At the MACE-MPA-0 (machine-learned potential) level, Ni3Au3Sn2 (Pm) (under biaxial strain of +1% in the (001) plane) shows an energy relative to the unstrained cell of 1.129 meV/atom and a mean in-plane stress, positive in tension of 1.129 GPa.
At the LAK level, InAl2As3 (I-4m2) (remark: doubtful: it includes the strain energy of another functional's geometry) shows a formation energy of -0.5 eV per atom.
According to PBE, Ta6Cr3Ni3C2 (Imm2) has a lattice constant a of 8.033 Å, a lattice constant b of 8.102 Å and a lattice constant c of 11.44 Å.
According to PBE, KZnP (P6_3/mmc) has a volume of 25 Å³ per atom. When it is measured, the volume is 24.48 Å³/atom (diffraction).
At the r²SCAN level, MnAgP (P-62m) (remark: not the ground state) shows a net magnetic moment of 1.6 μB per atom.
At the PBE level, KBe2BO3H2 (R32) shows a formation energy of -1.7 eV per atom.
At the PBEsol level, caesium sulphide (P6_3/mmc) (at the lattice parameters of Cs2Se) shows a mean distance to the nearest neighbour of 3.582 Å and a mean distance from the S site to its 3 nearest neighbours of 3.423 Å.
At the WC level, Ni3Cu3Sn2 (R3m) shows a formation energy of 0.0 eV per atom.
According to CHGNet 0.3.0 (machine-learned potential), CSi3 (P3m1) (remark: without LO-TO splitting) has a highest zone-center phonon frequency of 679 cm⁻¹.
According to PBEsol, Pt2RuNiSi4 (Pm) has a spin polarisation near the Fermi level of -0.85 % and a largest spin moment on one atom of 0.182 μB.
According to PBEsol, W3Ag (Cmmm) (at 1.5 GPa) has a density of states within about 0.2 eV of the Fermi level of 0.603 states/eV per atom and a mean Fermi velocity of 5.465 10⁵ m/s.
According to PBE+D3, AlBN2 (P-6m2) has a computed band gap of 2.3 eV.
At the PBE+D3 level, zincblende gallium(III) phosphide (F-43m) shows a bulk modulus of 82 GPa. Measurements on GaP (F-43m) find a bulk modulus of 88.7 GPa.
According to PBE, SrNb2O6 (P4/mmm) has a mean electronic relative permittivity of 5.984, a long-wavelength refractive index (mean over directions) of 2.446 and a birefringence (extraordinary less ordinary index) of -0.024.
At the PBE level, PbMgSeTe (P3m1) shows a computed band gap of 0.9 eV.
At the PBE+D3(BJ)+U level, a sheet of CuSn5O6 shows a computed band gap of 0.0 eV.